DFT results

At the HSE06 level, AsNi2 in Immm, No. 71 shows a theoretical electronic band gap of 0.0 eV.
According to HSE06, Ge3SiTa4Ti4 in Amm2, No. 38 ((100) biaxial strain, ε = -2.4%) has an average DOS within approximately ±0.4 eV of the Fermi level of 0.415 states/eV per atom, a strain energy of 25.70 meV/atom and an average in-plane stress (σ_xx + σ_yy)/2 (tensile > 0) of -10.74 GPa.
At the GAM level, CoInRuSc in F-43m, No. 216 shows an atomic volume of 16 Å^3/atom.
At the r2SCAN level, MoS3 in Imma shows an average DOS within approximately ±0.2 eV of the Fermi level of 0.678 states/eV per atom.
When SiC (6-layer polytype, P63mc) at ambient pressure is measured, the volume is 10.36 Å³/atom (diffraction). According to PET-OMat-S (machine-learned potential), 6H-SiC in P63mc (at 7.5 GPa) has an atomic volume of 10 Å^3/atom.
At the HSE06 level, Al3NiTa2 in P63/mmc, No. 194 (under 5 GPa pressure) shows an atomic volume of 14 Å^3/atom.
According to LDA, As2GeTe4 in R-3m, No. 166 has an atomic volume of 27 Å^3/atom.
According to PBEsol, AgInZr in P63/mmc, No. 194 has a theoretical electronic band gap of 0.0 eV.
At the PBEsol level, Al3LaPt in I4mm, No. 107 (in the SrPtAl3 lattice) shows a product of resistivity and electron mean free path along the c direction of 17.26 10⁻¹⁶ Ω m².
At the r2SCAN level, AlNb in P-6m2, No. 187 shows a θ_D from the mean sound velocity of 428.8 K.
According to CAM-B3LYP, BiCu2O4Y in P-3m1, No. 164 (periodic 1/1 multilayer) has a theoretical electronic band gap of 5.1 eV.
At the PBEsol level, Ge3S8Sn in P1, No. 1 shows an E_f of -0.3 eV per atom.